DFT (r2SCAN) gives tetragonal AsBi2Hf2Sb [P4mm] (remark: doubtful) an average DOS within approximately ±0.4 eV of the Fermi level of 0.236 states/eV per atom.

r2SCAN+D3(BJ) predicts that In2Bi2Se5 [P-3m1] (-1.5% biaxial strain in the (0001) plane) has an E_strain of 2.924 meV per atom and a half-trace of the in-plane stress tensor (compression negative) of -0.994 GPa.

vdW-DF3-opt1 predicts that hexagonal Ba3Y [P-6m2] has an average DOS within approximately ±0.2 eV of the Fermi level of 1.580 states/eV per atom.

hybrid DFT (HSE06) gives monoclinic In3P2Sb [Cm] a calculated min. direct gap of 0.246 eV.

rSCAN gives MgScCuPt [P4mm] a heat of formation of -0.66 eV atom⁻¹.

hybrid DFT (HSE06) gives orthorhombic S3Te4Zn7 [Imm2] (applied [001]–[100] shear of +3%) a mean distance to the closest neighbouring atom of 2.466 Å, a minimum first-shell distance around S of 2.352 Å and a longest center-to-vertex distance in the S coordination polyhedron of 2.494 Å.

DFT (LDA) gives 2H-WS2 [P63/mmc] (-3% uniaxial strain along [1-100]) a calculated bandgap energy of 0.86 eV. When WS2 (layered van der Waals crystal, P63/mmc) is measured, the band gap is 1.4 eV (300 K, ionic liquid-gated ambipolar transistor transfer curves).

hybrid DFT (HSE06) predicts that tetragonal Al4As2NP [P-42m] has a frequency of the lowest Γ-point optical mode (negative values denote imaginary frequencies) of 116.1 cm-1.

hybrid DFT (HSE06) gives orthorhombic CdCu2GeS2Se2 [Fmm2] a longest center-to-vertex distance in the S coordination polyhedron of 2.579 Å.

DFT (r2SCAN) gives tetragonal CGe2Si [P-4m2] (+2.25% strain along [110], no Poisson relaxation) an average DOS within approximately ±0.2 eV of the Fermi level of 0.040 states/eV per atom, an E_strain of 4.852 meV per atom and a uniaxial tensile stress (negative in compression) of 4.269 GPa.

DFT (r2SCAN) gives orthorhombic CoHf2IrLa [Cmcm] a volume per atom of 21.0 Å³/atom.

DFT-PBEsol predicts that tetragonal Ag3Zn [I4/mmm] has a frequency of the lowest Γ-point optical mode (negative values denote imaginary frequencies) of 95.57 cm-1.